Computed values

With HSE06+D3, we obtain for C₁₈H₁₂Br₄ in #2 (-1.2% biaxial strain parallel to (001)) a lattice parameter along the a axis of 7.244 Å, a b of 7.445 Å, a unit-cell edge length c of 9.010 Å, a density ρ of 2.071 g/cc, an average nearest-neighbor distance of 1.232 Å and a shortest bond length from H to its first coordination sphere of 1.080 Å. Calculations on CdZnTe2 in R3m (-3% biaxial strain in the (0001) plane) with PBEsol yield a lattice parameter along the a axis of 4.289 Å, a unit-cell edge length c of 22.28 Å, a density ρ of 6.077 g/cc, an average nearest-neighbor distance of 2.647 Å, a shortest bond length from Cd to its first coordination sphere of 2.740 Å and a maximum distance from Cd to its first-shell neighbors of 2.773 Å. Calculations on CuPd₇ in #225 with PBEsol yield a lattice parameter along the a axis of 7.688 Å, a density ρ of 11.82 g/cc and an average nearest-neighbor distance of 2.718 Å. As measured, C20H20F6O4PS12 (P-1) has a = 5.781, b = 9.22, c = 15.784 Å (single crystal, 293 K, single-crystal X-ray diffraction, on the paper's own axes). Calculations on C20H20F6O4PS12 in P-1 (-1.5% uniaxial strain along [010]) with r2SCAN+D3(BJ) yield a lattice parameter along the a axis of 5.696 Å, a b of 8.757 Å, a unit-cell edge length c of 15.96 Å, a density ρ of 1.935 g/cc, an average nearest-neighbor distance of 1.326 Å and a shortest bond length from H to its first coordination sphere of 1.085 Å. Calculations on BiIn₂Pd₄Zr₄Sb in #82 (+1.5% biaxial strain parallel to (001)) with HSE06 yield a lattice parameter along the a axis of 6.455 Å, a unit-cell edge length c of 12.60 Å, a density ρ of 8.546 g/cc, an average nearest-neighbor distance of 2.748 Å, a shortest bond length from Bi to its first coordination sphere of 2.794 Å and a maximum distance from Bi to its first-shell neighbors of 2.794 Å. With PBEsol, we obtain for Pt₅Pd₂Fe in #139 (under 1.5 GPa pressure) a lattice parameter along the a axis of 3.871 Å, a unit-cell edge length c of 15.43 Å, a density ρ of 17.88 g/cc, an average nearest-neighbor distance of 2.701 Å and an average of the 12 shortest interatomic distances from the Pt site of 2.728 Å. With PBEsol, we obtain for CoPbKH₆ in #8 a lattice parameter along the a axis of 8.401 Å, a b of 4.849 Å, a unit-cell edge length c of 5.150 Å, a density ρ of 4.927 g/cc, an average nearest-neighbor distance of 1.753 Å and a conventional unit-cell parameter β of 90.00 degrees. With PBEsol, we obtain for Pd₃Mn₂ in #139 (parallel spin alignment) a lattice parameter along the a axis of 3.054 Å, a unit-cell edge length c of 15.49 Å, a density ρ of 9.868 g/cc and an average nearest-neighbor distance of 2.604 Å. With r2SCAN+rVV10, we obtain for HfTi2SSe5 in P3m1 a lattice parameter along the a axis of 3.602 Å, a unit-cell edge length c of 18.17 Å, a density ρ of 5.704 g/cc and an average nearest-neighbor distance of 2.564 Å. When ZnSiO3 (amorphous) is measured, the density is 3.86 g/cm³ (glass). With r2SCAN+rVV10, we obtain for ZnSiO₃ in #51 a lattice parameter along the a axis of 8.555 Å, a b of 2.874 Å, a unit-cell edge length c of 4.520 Å, a density ρ of 4.227 g/cc and an average nearest-neighbor distance of 1.695 Å. Calculations on Mn₂WB₄ in #71 (+3% biaxial strain parallel to (010)) with PBEsol yield a lattice parameter along the a axis of 3.089 Å, a b of 3.003 Å, a unit-cell edge length c of 13.14 Å, a density ρ of 9.184 g/cc, an average nearest-neighbor distance of 1.992 Å and a shortest bond length from W to its first coordination sphere of 2.353 Å. With r2SCAN, we obtain for AuPd₂Pt in #123 (+2% biaxial strain parallel to (001)) a lattice parameter along the a axis of 2.866 Å, a unit-cell edge length c of 7.658 Å, a density ρ of 15.96 g/cc, an average nearest-neighbor distance of 2.770 Å, a shortest bond length from Pd to its first coordination sphere of 2.752 Å and a maximum distance from Pd to its first-shell neighbors of 2.866 Å. Calculations on Bi2RuFeO6 in P4/mmm with r2SCAN yield a lattice parameter along the a axis of 5.582 Å, a unit-cell edge length c of 3.902 Å, a density ρ of 9.162 g/cc and an average nearest-neighbor distance of 2.122 Å. Calculations on Ti₅Co₄Nb in #123 (under 9 GPa pressure) with r2SCAN yield a lattice parameter along the a axis of 2.937 Å, a unit-cell edge length c of 15.61 Å, a density ρ of 7.007 g/cc, an average nearest-neighbor distance of 2.571 Å, a shortest bond length from Nb to its first coordination sphere of 2.829 Å and a maximum distance from Nb to its first-shell neighbors of 2.937 Å. With r2SCAN, we obtain for ZnHg₃S₂Te₂ in #156 (+1.2% biaxial strain parallel to (0001)) a lattice parameter along the a axis of 4.387 Å, a unit-cell edge length c of 14.14 Å, a density ρ of 6.952 g/cc, an average nearest-neighbor distance of 2.565 Å, a shortest bond length from Te to its first coordination sphere of 2.677 Å and a maximum distance from Te to its first-shell neighbors of 2.825 Å. With r2SCAN, we obtain for Pt₃SnTe₈ in #10 (-4.5% biaxial strain parallel to (010)) a lattice parameter along the a axis of 6.731 Å, a b of 4.169 Å, a unit-cell edge length c of 11.15 Å, a density ρ of 9.156 g/cc, an average nearest-neighbor distance of 2.694 Å and a shortest bond length from Sn to its first coordination sphere of 2.835 Å.